DFT results

Zn6CdTe7 [R3m] was studied in r²SCAN, where its mh* (harmonic average over directions) equals 0.341 m0.

Within GGA-PBEsol, RhNaTe2 [R-3m] (remark: without LO-TO splitting) is found to have a top zone-centre optical mode of 207 cm⁻¹.

Within SevenNet-0 (machine-learned potential), Cu3Nb2 [Immm] (lattice parameters set to Nb2Pd3 values) (remark: without LO-TO splitting) is found to have a top zone-centre optical mode of 170 cm⁻¹.

Within PET-OMat-S+D3(BJ) (machine-learned potential), Li3SbS4 (lithium tetrathioantimonate) [I-42m] is found to have a cell volume per atom of 20.8 A^3/atom.

WC-type molybdenum monocarbide was studied in HSE06 (remark: without LO-TO splitting), where its top zone-centre optical mode equals 627 cm⁻¹.

GaIn3N2As2 [Cm] (-0.5% (010) biaxial strain) was studied in HSE06, where its cell volume per atom equals 19.6 A^3/atom.

Mg2H2O3 [P-3m1] (-3% uniaxial strain along [11-20], other dimensions held) was studied in HSE06+D3, where its theoretical direct gap Eg,dir equals 5.966 eV, its strain energy equals 6.128 meV/atom and its longitudinal stress in uniaxial tension (+) or compression (−) equals -7.567 GPa.

SrLiN [P42/mmc] was studied in r²SCAN, where its E_form equals -0.65 eV per atom.

In3Al2P5 [Imm2] was studied in HSE06, where its theoretical band gap Eg equals 2.28 eV. Experimentally, In3Al2P5 (alloy, P63mc) has a band gap of 2.23 eV (nanostructure, 300 K, photoluminescence).

Ga5P3Sb2 [I-4m2] was studied in PET-OMAD-S (machine-learned potential) (remark: without LO-TO splitting), where its top zone-centre optical mode equals 339 cm⁻¹.

Nb2ZrSi2C5 [R3m] was studied in r²SCAN-L, where its density of states within about 0.2 eV of the Fermi energy equals 0.385 states/eV per atom.

Within HSE06, AgLuYO2 [I4mm] is found to have a density of states within about 0.2 eV of the Fermi energy of 0.143 states/eV per atom.

Within r²SCAN, GaAl2N3 [Imm2] (at 9 GPa) is found to have a min. optical phonon freq. at Γ (imag. as negative) of 225.4 cm⁻¹, a directionally averaged lattice thermal conductivity κL at room temperature of 143.3 W m-1 K-1 and a Tr(κL)/3 at room temperature with zero isotopic mass variance of 152.0 W m-1 K-1.

NaK2I2Br [Immm] was studied in GGA-PBEsol (remark: doubtful: the cell and its end members may not have kept one structure), where its mixing enthalpy with respect to Immm K2NaI3 and Immm K2NaBr3 equals 6.720 meV/atom.

Pd8Co [I4/mmm] was studied in vdW-DF2, where its net magnetic moment μ equals 0.52 μB/atom.

Within HSE06, AlGaBN3 [Imm2] is found to have an E_form of -0.80 eV per atom.